Computed values

Compound, Space group, Case, Method, Result, experiment
Mn₁₆Be₈AlSi₂₃, P4mm, "(001) face, ISPIN = 1", r²SCAN, surface energy 2.46 J/m2, -
Ga₅Ge₂Bi, Pm, -, r²SCAN, volume 23.2 Å³/atom, -
CaCr₂S₄, Pnma, (100) face, r²SCAN, surface energy 0.73 J/m2, -
antimony tetroxide, P1, ISPIN = 1, r²SCAN, volume 15.4 Å³/atom, SbO2 (Pna21): volume = 12.81 Å³/atom (diffraction)
Ge₂SeS, Pm, -, r²SCAN+rVV10, calculated band gap 0.16 eV, "Ge2SeS (alloy, Pnma): band gap = 1.28 eV (optical absorption)"
CoAl(B3O7)(OH), Pna21, -, r²SCAN, density 2.21 g/cm³; energy above competing phases 55 meV/atom; cohesive energy 5.98 eV/atom, -
Zn₃Sb₂As₄, P2₁/c, -, r²SCAN+rVV10, calculated band gap 0.40 eV, -
Ag₃ZrNbS₅, Cm, -, r²SCAN+rVV10, density 5.60 g/cm³; energy above competing phases 76 meV/atom; cohesive energy 4.64 eV/atom; states at Fermi level 0.15 per eV per atom, -
Mn2AlO2F3, Cm, -, r²SCAN+U, energy of formation -2.92 eV/atom, -
Fe3Ti2N3, I4/mmm, "double counting: fixed, bands: pbesol, kelvin: 600", PBEsol+DMFT at 600 K with a fixed double counting, "magnetic ions' share of the states at the poorer edge of the gap by DMFT, taken as 0 if there is no gap or a wide band sets it 0.00 %; mean lasting moment of the Fe atoms by DMFT 1.72 μB", -
Cs₆Ti₇Te₁₄, R3̄, (022̄1) face, r²SCAN, surface energy 0.17 J/m2, -
Be₃Al₂C₃, R3̄m, -, r²SCAN+rVV10, volume 8.8 Å³/atom, -
MoAl₄C₃, P3̄m1, -, r²SCAN, calculated band gap 0.00 eV, -
Gd3Y13O24, P1, (-311) surface, r²SCAN, surface energy 1.07 J/m2, -
Cu3In2Ga3P2S6, I-43m, -, r²SCAN+rVV10, net moment 0.00 μB/atom, -
MnTiN, P4/mmm, -, r²SCAN, energy of formation -1.24 eV/atom, -